1. Ba$_2$HfSe$_4$ in I4/mmm, #139, +0.5% biaxial strain parallel to (001): hybrid DFT (HSE06) calculated E$_g$ 1.17 eV
2. Ni$_2$RhTi in I4/mmm, #139, pressure: 4.5 GPa: DFT-PBEsol (remark: without LO-TO splitting) highest Γ-point phonon frequency 272 1/cm
3. Al$_5$As$_4$Sb in I$\bar{4}$m2, #119: hybrid DFT (HSE06) (remark: doubtful) electron band mass 0.34 m_0
4. InRh$_2$Zn in Fm$\bar{3}$m, #225: MACE-MPA-0 (machine-learned potential) (remark: without LO-TO splitting) highest Γ-point phonon frequency 185 1/cm
5. Ba2MnTeO6 in Fm-3m: DFT-PBEsol (remark: not the ground state) lowest zone-center optical phonon frequency (negative if imaginary) 102.1 1/cm
6. BrC$_3$N in P2$_1$/m, #11: r2SCAN+rVV10+SOC (remark: doubtful: it relaxed to a cell whose proportions differ from the given one's by over 8%) hole effective mass (harmonic mean over directions) 1.370 m_0
7. FPrTe in P4/nmm, #129: B1WC calculated E$_g$ 0.96 eV
8. Sr2CuO3 in Immm, +2% biaxial strain in the (010) plane: optB88-vdW density of electronic states g(E) within roughly 0.2 eV on either side of the Fermi level 0.127 states/eV per atom
9. Co3TlAl2 in P4/mmm: DFT (r2SCAN) calculated density 9.403 g/cm3, mean distance to the closest neighbouring atom 2.501 Å, unit cell dimension a 2.873 Å, unit cell dimension c 9.307 Å, average distance from the Tl site to its 8 nearest neighbors 2.778 Å
10. BaMgSe$_2$ in Pmmn, #59: DFT-PBEsol polycrystalline transverse sound velocity 2.159 km s⁻¹, θ$_D$ from the mean sound velocity 236.2 K
11. Ga2AlBN4 in P-42m: PBEsol+D3 electron band mass 0.28 m_0
12. CdPbSn$_2$Te$_4$ in P2/m, #10, [001] axis strained by -2.4%, remaining dimensions unchanged: DFT (LDA) energy relative to the unstrained structure 4.834 meV atom⁻¹, σ (uniaxial, tension positive) -2.088 GPa
13. In$_2$Lu$_2$SSe$_5$ in Cm, #8: HSE06+D3(BJ) calculated E$_g$ (direct) 1.410 eV, hole effective mass (harmonic mean over directions) 0.408 m_0
14. CuHf$_2$Ir in Fm$\bar{3}$m, #225: r2SCAN-L (remark: doubtful) average band velocity magnitude at E$_F$ 3.888 10⁵ m/s
15. Sc4SSeTe4 in Pm: rVV10 calculated E$_g$ (direct) 0.691 eV
16. La4Pt2CuAg5 in Fmm2: hybrid DFT (HSE06) (remark: doubtful: the cell and its end members may not have kept one structure) E$_{mix}$ (ref. La$_2$PtCu$_3$ and La$_2$PtAg$_3$, both Pmm2) 15.38 meV atom⁻¹
17. K$_2$Li$_2$STe in P4mm, #99: WC calculated E$_g$ 2.46 eV
18. CoSi2 in I4/mcm, at 3 GPa: DFT (r2SCAN) lowest zone-center optical phonon frequency (negative if imaginary) 182.2 1/cm
19. KLaO$_2$ in P6$_3$/mmc, #194: DFT (LDA) (remark: doubtful) electron band mass 0.51 m_0
20. Al$_3$PbTa$_2$ in Fmmm, #69: DFT (r2SCAN) lowest zone-center optical phonon frequency (negative if imaginary) 18.40 1/cm
21. CuInS$_3$Sn in P2$_1$/m, #11: DFT (r2SCAN) hole effective mass (harmonic mean over directions) 0.603 m_0, G$_{VRH}$ 14.46 GPa, Hill-averaged Young's modulus 39.12 GPa, Poisson's ratio (Voigt–Reuss–Hill average) 0.353, polycrystalline longitudinal sound velocity 3.497 km s⁻¹
22. MgSe$_2$Sn$_4$Te$_3$ in R3m, #160: DFT (r2SCAN) average volume per atom 29.6 Å^3/atom
23. NaRb2TlF6 in R-3, -0.75% biaxial strain in the (0001) plane: DFT (r2SCAN) calculated E$_g$ 4.42 eV
24. H$_4$LiNS$_4$W in I$\bar{4}$, #82: HSE06+D3 lowest zone-center optical phonon frequency (negative if imaginary) -178.6 1/cm
25. BiI$_3$Mg$_3$ in Pm, #6: DFT (r2SCAN) lowest zone-center optical phonon frequency (negative if imaginary) 24.43 1/cm
26. Rb$_2$S$_2$Te in Cmc2$_1$, #36: hybrid DFT (HSE06) calculated E$_g$ (direct) 2.021 eV
27. alpha-PbO2-type germanium oxide in Pbcn, #60: TPSSh calculated E$_g$ (direct) 3.318 eV; vs expt.: GeO2 (rutile, P42/mnm): band gap = 4.6 eV (single crystal, spectroscopic ellipsometry)
28. HfTa4NbC6 in P3m1: optB86b-vdW average volume per atom 11.3 Å^3/atom
29. AgAlO2 in Pna21: SOGGA (remark: doubtful) average electronic part of the relative permittivity 4.500, orientationally averaged refractive index in the long-wavelength limit 2.121
30. AlHKSb in R3m, #160, +2% biaxial strain parallel to (0001): WC average volume per atom 26.5 Å^3/atom
31. As$_3$Ga$_2$In$_2$Sb in P3m1, #156: DFT (LDA) (remark: without LO-TO splitting) highest Γ-point phonon frequency 253 1/cm
32. Ca4PBiBr2 in P2/m: hybrid DFT (HSE06) calculated E$_g$ 1.33 eV